Calculated properties

| Formula | Symmetry | Case | experiment | Functional | Remark | Calculated band gap [eV] |
|---|---|---|---|---|---|---|
| zincblende GaSb | F-43m | 4.5 GPa | GaSb (sphalerite, F-43m) at ambient pressure: band gap 0.7 eV | DFT-LDA | - | 0.52 |
| Zr4FeNi | P4/mmm | - | - | HSE06 hybrid DFT | - | 0.00 |
| MoN2 | P63/mmc | at 20 GPa | - | GGA-PBEsol | - | 1.04 |
| Li3Zn | I4/mmm | on the lattice of Pd3Zn | - | optB88-vdW | - | 0.00 |
| Cd2GeSiSb4 | I-4 | 3 GPa | - | GGA-PBEsol | doubtful: the gap is so narrow that the bands may be crossed or inverted | 0.13 |
| LaScIn2O6 | R-3 | under uniaxial strain of +1.6% in the [11-20] direction, other dimensions fixed | - | PBEsol0 | - | 4.94 |
| L12 TiAl3 | Pm-3m | +4.5% shear, axes [110] and [001] | unstrained TiAl3 (phase not stated): band gap 0 eV (metallic, no gap) | r2SCAN meta-GGA | - | 0.00 |
| LaMn2AlGaGe | P4mm | - | - | DFT-LDA | - | 0.00 |
| CaZn3Te4 | P-4m2 | - | - | evGW@r2SCAN | - | 2.68 |
| In7SnPb | P312 | - | - | HSE06 hybrid DFT | - | 0.00 |
| Cd2HgZnSe4 | P3m1 | - | - | GGA-PBEsol | doubtful: the gap is so narrow that the bands may be crossed or inverted | 0.06 |
| K2NaH2F | Cm | +2.4% biaxial strain in the (001) plane | - | DD-RSH-CAM | - | 6.38 |
| MgYRhCu | F-43m | - | - | HSE06 hybrid DFT | - | 0.00 |
| Y3Ag3ZrTe8 | R-3m | - | - | HSE06 hybrid DFT | - | 1.05 |
| Ag2CdSiS4 | Pmn21 | +1.2% biaxial strain in the (010) plane | unstrained Ag2CdSiS4 (Pmn21): band gap 2.56 eV (powder, diffuse reflectance) | DFT-LDA | - | 0.86 |
| Mg4ZnO5 | Immm | 2 GPa | - | WC | - | 3.30 |
| TiNb5N3 | Cm | - | - | optB88-vdW | - | 0.00 |
| NaGaSi | P63/mmc | - | - | DFT-LDA | - | 0.27 |
| LiNi7 | Fm-3m | - | - | PBEsol+SOC | - | 0.00 |
| tetragonal scheelite LuNbO4 | - | - | - | HLE17 | - | 3.92 |
| MgCaTe2 | P4/mmm | - | - | GGA-PBEsol | - | 0.16 |
| Al6N2PAs3 | P3m1 | - | - | r2SCAN+SOC | - | 0.00 |
| RbLiHfF6 | P312 | - | - | LAK | - | 7.91 |
| Cs2SrPb2Se4 | C2/m | -1.5% (001) biaxial strain, out-of-plane dimension fixed | - | DFT-LDA | - | 1.03 |